Calculated properties

As measured, ZrSe3 (P21/m) has a volume of 23.89 Å³/atom (diffraction).
Task: estimate the vdW-DF-cx result for zirconium triselenide in P2<sub>1</sub>/m.
Answer: average volume per atom 23.3 A^3/atom

Q: What does DFT (r2SCAN) give for Pd9B in Cm?
A: The average volume per atom is 14.3 A^3/atom.

Q: What does DFT (r2SCAN) give for NaSrPd<sub>4</sub> in Cmmm?
A: The average volume per atom is 20.3 A^3/atom.

Q: What does DFT (r2SCAN) give for Ti5Nb5Ge6 in Amm2?
A: The average volume per atom is 16.3 A^3/atom.

When AgCl (Fm-3m) is measured, the volume is 21.33 Å³/atom (diffraction).
Q: What does r2SCAN+rVV10 give for AgCl in P63/mmc?
A: The average volume per atom is 21.0 A^3/atom.

Q: What does r2SCAN+rVV10 give for SrHf(BO<sub>3</sub>)<sub>2</sub> in R-3?
A: The average volume per atom is 12.0 A^3/atom.

Q: What does DFT (r2SCAN) give for La<sub>3</sub>CuO<sub>5</sub> in R3m?
A: The average volume per atom is 17.4 A^3/atom.

Task: estimate the DFT (r2SCAN) result for Y3Rh2ZnSn3 in P-62m.
Answer: average volume per atom 21.5 A^3/atom

Q: What does vdW-DF-cx give for Tl2WSe4 in C222?
A: The average volume per atom is 29.2 A^3/atom.

Q: What does DFT (r2SCAN) give for La<sub>3</sub>PtGe<sub>2</sub> in Pnma?
A: The average volume per atom is 27.2 A^3/atom.

Task: estimate the DFT (PBE) result for IrAuBe<sub>2</sub> in Fm-3m.
Answer: average volume per atom 11.8 A^3/atom

When CaSn(BO3)2 (R-3) is measured, the volume is 10.96 Å³/atom (diffraction).
Task: estimate the DFT (PBEsol) result for CaSn(BO<sub>3</sub>)<sub>2</sub> in R-3.
Answer: average volume per atom 11.0 A^3/atom

As measured, AlPO4 (P3121) has a volume of 12.89 Å³/atom (diffraction).
Q: What does DFT (r2SCAN) give for aluminum phosphate in Cmcm?
A: The average volume per atom is 9.7 A^3/atom.

Task: estimate the DFT (PBE) result for SrLa4Y5 in P-6m2.
Answer: average volume per atom 35.9 A^3/atom

Q: What does r2SCAN+rVV10 give for LiBiCr<sub>2</sub>O<sub>8</sub> in C2?
A: The average volume per atom is 13.2 A^3/atom.

Q: What does DFT (r2SCAN) give for LuAlO3 in R-3?
A: The average volume per atom is 10.9 A^3/atom.